DFT results

orthorhombic Sn2SiGeO8 (Pmmm); SCAN; calculated energy gap 1.78 eV
monoclinic ordered Sn0.3Ge0.4Si0.3 (Cm); r2SCAN; calculated max. energy gap near EF 0.341 eV; calculated occupied-unoccupied gap 0.341 eV
In2SeS (P-3m1), sheet, 1 layer; PBE+D3 (remark: doubtful); electron affinity (EA) 4.68 eV
orthorhombic CoPt2NiAl4 (Amm2), neutral Co antisite on the Al site (Co_Al) (site 1 of 2), biaxially strained by +1.5% in the (001) plane (ordered-cell indices), supercell of 32 atoms; PBEsol; average DOS within approximately ±0.4 eV of the Fermi level 0.567 states/eV per atom; near-EF spin polarization -17.17 %; total spin magnetic moment of the cell 3.086 Bohr magnetons; largest local magnetic moment (spin contribution) 1.401 Bohr magnetons
HfZrTiN3 (Imm2), neutral N vacancy (site 1 of 3), 30-atom cell, from the pure elements; PET-OMAD-S (machine-learned potential); formation energy E_f 3.24 eV
β-Si3N4, Ge substituting for Si (Ge_Si), 1-in-12 replacement; SevenNet-l3i5+D3(BJ) (machine-learned potential); energy of substitution 2.63 eV
InGa2Sb3Te9, two-dimensional crystal; PBEsol (remark: doubtful: the cell and its end members may not have kept one structure); ΔE_mix vs. isostructural 2D InSbTe3 and 2D GaSbTe3 1.153 meV per atom
o-HfO2 (Pca21), (100) slab, 13.2 Å slab; PBE; average nearest-neighbour interatomic distance 2.022 Å; distance between the top and bottom atomic planes of the slab 13.16 Å; minimum interatomic distance 1.970 Å
trigonal Cd2HgS2Se (P3m1), (11-20) slab, 6.4 Å slab; BLYP; E_vac − E_VBM 5.31 eV
orthorhombic ordered Hf0.5Ti0.5Si2 (Amm2), (010) slab, 3.6 Å slab; PBEsol; average nearest-neighbour interatomic distance 2.493 Å; distance between the top and bottom atomic planes of the slab 3.258 Å; minimum interatomic distance 2.406 Å
fcc Cu, substitutional Ag atom (Ag_Cu), 3.7% Ag doping; PBE (remark: doubtful: the k-mesh, or the interpolation on it, may be too coarse); average DOS within approximately ±0.4 eV of the Fermi level 0.296 states/eV per atom
cubic ordered Al0.25In0.75As (P-43m); PBEsol; lattice parameter a 5.982 Å; crystallographic density Dx 5.207 g/cm^3; average nearest-neighbour interatomic distance 2.537 Å; average distance between As and its 4 nearest neighbours 2.592 Å
Si3Ge3N8 (C2); WC (remark: doubtful); harmonic average of the effective mass of holes over crystal directions 1.406 m₀
monoclinic BaNi2As2 (C2/m), (001) slab, 4.0 Å slab; PBE; average nearest-neighbour interatomic distance 2.462 Å; distance between the top and bottom atomic planes of the slab 2.824 Å; minimum interatomic distance 2.290 Å
Pt2Mo-type MoNi2 (Immm), (001) surface, 11.4 Å film; PBE; average DOS within approximately ±0.2 eV of the Fermi level 1.050 states/eV per atom
monoclinic AlBP2 (Cm); WC; Fermi-level density of states 0.173 states/eV per atom
rhombohedral ordered Zr0.5Ti0.5N (R-3m), (11-20) slab, 4.7 Å slab; PBE; average nearest-neighbour interatomic distance 2.120 Å; distance between the top and bottom atomic planes of the slab 3.163 Å; minimum interatomic distance 2.024 Å
hexagonal NbSe2 (P63/mmc), two-dimensional crystal, 2-layer; r2SCAN (remark: doubtful); electron work function 5.70 eV
trigonal FePtNi (P3m1); LDA; net magnetization 1.24 μB per atom
wurtzite CdS, (11-20) slab, 10.3 Å slab; PBEsol; surface energy γ 0.39 J/m²
monoclinic Ta2NbWO6 (Cm); PBEsol; average distance between Nb and its 6 nearest neighbours 2.147 Å; average distance between W and its 6 nearest neighbours 2.134 Å
rhombohedral NaInSe2 (R-3m), (11-20) slab, 7.9 Å slab; HSE06; calculated energy gap 2.77 eV
hexagonal WC (P-6m2), (11-20) surface, 5.8 Å film; PBE; average nearest-neighbour interatomic distance 2.102 Å; distance between the top and bottom atomic planes of the slab 4.148 Å; minimum interatomic distance 2.045 Å
tetragonal SrPd2As2 (I4/mmm), (100) slab, 4.4 Å slab; PBEsol; average nearest-neighbour interatomic distance 2.551 Å; distance between the top and bottom atomic planes of the slab 2.465 Å; minimum interatomic distance 2.445 Å
Mg5In2 (C2/m); PBE; lattice parameter a 15.90 Å; b lattice parameter 6.233 Å; c-axis length 7.428 Å; crystallographic density Dx 3.558 g/cm^3; average nearest-neighbour interatomic distance 2.981 Å; lattice parameter β (conventional cell) 117.1 °
sapphire (Al2O3), (0001) slab, 6.5 Å slab; PBE; calculated energy gap 5.14 eV [experiment: bulk Al2O3 (α, R-3c): band gap 8.8 eV (direct)]
monoclinic K<sub>2</sub>H<sub>4</sub>PN (No. 6), Rb atom occupying a K lattice site (14-fold site), 1 out of 8; PET-OMat-S (machine-learned potential); energy of substitution 0.04 eV
zincblende SnC, (110) slab, slab thickness 3.6 Å, H-passivated; HSE06@PBE; E_vac − E_VBM 5.49 eV
inverse Heusler Mn2RuSi (F-43m); PBEsol (remark: doubtful); lattice parameter a 5.718 Å; crystallographic density Dx 8.491 g/cm^3; average nearest-neighbour interatomic distance 2.476 Å; minimum interatomic distance 2.476 Å [experiment: a = 5.826 Å]
trigonal W2Mo2S5Se3 (P3m1), neutral W antisite on the Mo site (W_Mo) (site 1 of 2), calculated in a cell of 36 atoms; PBE+D3(BJ); mean radial shift ⟨Δr⟩ of the defect's first neighbours (negative if inward) 0.000 Å; largest host-atom relaxation distance 0.005 Å
In2PSb (R3m); PBE; bulk modulus 45 GPa
SnGeSiN4, (100) film, about 14 Å thick (on the ordered crystal's own axes), with Hf for the outermost Sn; PBEsol; average nearest-neighbour interatomic distance 1.807 Å; vertical height h between the lowest and highest atoms 12.70 Å; substituent–host nearest-neighbor distance in the film 1.956 Å